Simulation summary

DFT (LDA) gives TlTaF<sub>6</sub> [Fm-3m, cubic] a ⟨ε<sub>∞</sub>⟩ of 2.065, a mean long-wavelength refractive index of 1.437 and a refractive index difference n<sub>e</sub> − n<sub>o</sub> of 0.000.
DFT (r2SCAN) predicts that BaPtNiAs<sub>2</sub> [I-4m2, tetragonal] has a mass per unit volume of 8.338 g/cc, an average nearest-neighbour interatomic distance of 2.652 Å, a unit-cell parameter a of 4.245 Å, a c lattice constant of 11.96 Å and an average of the 4 shortest interatomic distances from the Pt site of 2.442 Å.
rVV10 predicts that TiPtSSe<sub>3</sub> [Pm, monoclinic] ((100) plane strained biaxially by -0.75%) has a lowest q = 0 optical phonon frequency ν<sub>opt</sub> (minus sign if imaginary) of 89.15 cm^-1.
hybrid DFT (HSE06) predicts that FeGa2Te4 [P-42m] (remark: not the ground state) has a net magnetization of 0.57 μB/atom.
hybrid DFT (HSE06) gives CaLaIr [P3m1, trigonal] a computed band gap of 0.00 eV.
DD-RSH-CAM gives AgAlO<sub>2</sub> (silver aluminate) [Pna2<sub>1</sub>, orthorhombic] a computed band gap of 3.98 eV. Measurements on it find a band gap of 2.83 eV.
DD-r2SCANH predicts that IrBiSe [P213] has a computed band gap of 1.03 eV.
DFT (r2SCAN) gives LuScAu<sub>2</sub>O<sub>6</sub> [P2/m, monoclinic] (under biaxial strain of +4.5% in the (100) plane, other dimensions fixed) an average nearest-neighbour interatomic distance of 2.075 Å, a shortest O–neighbor distance in the first coordination shell of 1.997 Å and a longest O–neighbour distance in the first coordination sphere of 2.212 Å.
hybrid DFT (HSE06) gives beta-strontium cyanamide (under an applied pressure of 2 GPa) a computed lowest direct bandgap of 5.517 eV.
DD-RSH-CAM+SOC gives BaMg<sub>2</sub>Sb<sub>2</sub>O<sub>8</sub> [R-3, rhombohedral] a computed band gap of 5.89 eV.
optB88-vdW predicts that tetragonal ScRhPt2 [P4/mmm, tetragonal] (-1% axial strain in the [100] direction) has a V/N of 15.7 Å^3/atom.
hybrid DFT (HSE06) gives Si<sub>6</sub>C<sub>3</sub>SnGe<sub>2</sub> [Fmm2, orthorhombic] an energy of mixing ΔE<sub>mix</sub> (reference states: Si<sub>2</sub>CSn and Si<sub>2</sub>CGe, both in space group Fmm2) of -0.320 meV/atom.
TASK predicts that CsGdO<sub>2</sub> [P6<sub>3</sub>/mmc, hexagonal] has a largest local magnetic moment (spin contribution) of 6.744 μ_B.
DFT (LDA) predicts that HfW<sub>2</sub>NbSi<sub>4</sub> [Pmm2, orthorhombic] has a density of states within about 0.2 eV of the Fermi energy of 0.538 states/eV per atom.
hybrid DFT (HSE06) gives BeZn<sub>2</sub>STe<sub>2</sub> [P6<sub>3</sub>mc, hexagonal] ((11-20) plane strained biaxially by -1.5%) a lowest q = 0 optical phonon frequency ν<sub>opt</sub> (minus sign if imaginary) of 29.56 cm^-1.
SOGGA11 gives K2AgIrCl6 [P-3m1, trigonal] a V/N of 33.7 Å^3/atom.
DFT (LDA) predicts that MgTiZnPt [F-43m, cubic] has a density of states within about 0.2 eV of the Fermi energy of 0.498 states/eV per atom and a mean magnitude of the group velocity on the Fermi surface of 2.887 10⁵ m/s.
DFT (r2SCAN) predicts that Pd<sub>8</sub>Te [I4/mmm, tetragonal] (uniaxially strained by -2% along [001]) has a lowest q = 0 optical phonon frequency ν<sub>opt</sub> (minus sign if imaginary) of 69.20 cm^-1.
DFT (r2SCAN) predicts that Sc<sub>2</sub>MoAl<sub>2</sub>Ga [C2/m, monoclinic] (+5.4% shear, axes [010] and [100]) has a lowest q = 0 optical phonon frequency ν<sub>opt</sub> (minus sign if imaginary) of 127.2 cm^-1.
DFT (r2SCAN) predicts that Nb<sub>5</sub>WC<sub>3</sub> [P3m1, trigonal] (remark: doubtful) has a density of states within about 0.2 eV of the Fermi energy of 0.366 states/eV per atom.
MS-B86bl predicts that CuSn<sub>2</sub> [Fm-3m, cubic] has a formation energy per atom of -0.02 eV/atom.
DFT (r2SCAN) gives MnNi [Pmma] (on the lattice of MnPt) an average nearest-neighbour interatomic distance of 2.649 Å and an average of the 12 shortest interatomic distances from the Ni site of 2.754 Å.
DFT (r2SCAN) predicts that CsBaSrO<sub>6</sub>I [R3, rhombohedral] has a formation energy per atom of -1.83 eV/atom.
hybrid DFT (HSE06) predicts that Na<sub>5</sub>Ga<sub>2</sub> [R-3m, rhombohedral] has a V/N of 26.2 Å^3/atom.